Computed values

- WRu2Ga in P4/mmm, Al substituting for Ga, 1 in 8: HSE06 density of states within about 0.4 eV of the Fermi level 0.440 states/eV per atom
- AsP, Ge-for-As substitution in a sheet, 6.25% Ge: SOGGA net spin moment of the cell 1 μB, largest spin moment on one atom 0.215 μB
- Ba₇ZrCa₄Au₄ in Imm2, #44, far pair: r2SCAN+SOC (remark: doubtful: it includes the strain energy of another functional's geometry) interaction energy of the pair (negative for attraction) -0.086 eV
- ScHf₃Te₈ in C2/m, #12, isolated sheet, 1 layer: r2SCAN-L density of states within about 0.2 eV of the Fermi level 0.211 states/eV per atom
- YbGa₂Al₂(1 0 0) surface in I4/mmm, #139, 8.3 Å film: r2SCAN work function 4.24 eV
- MgCu₂In in P6₃/mmc, #194: HSE06 density of states within about 0.2 eV of the Fermi level 0.252 states/eV per atom
- PtSbS in P2₁3, #198: r2SCAN lattice constant a 6.243 Å [experiment: a = 6.174 Å (ullmannite-type cubic, 300 K, powder X-ray diffraction)]
- HfCrRuAl in F4̄3m, #216: HISS calculated band gap 0.89 eV